First-principles data

With GW (G0W0@r2SCAN), we obtain for MgMnSe2 in P-4m2 (+2% biaxial strain in the (001) plane) a calculated band gap of 2.73 eV.
With r2SCAN, we obtain for rutile tungsten dioxide in No. 136 (at 4.5 GPa) a volume of 10.9 Å³/atom. Experimentally, WO2 (P21/c) at ambient pressure has a volume of 11.09 Å³/atom (diffraction).
With HSE06+D3, we obtain for zirconium triselenide in No. 11 (ε_[001] = -0.8%, uniaxial) a longest distance from Zr to its first shell of neighbours of 2.869 Å and a mean transverse strain of 0.057 %.
Calculations on Lu2CuN3 in No. 71 with SevenNet-0 (machine-learned potential) yield an energy of formation of -1.00 eV/atom.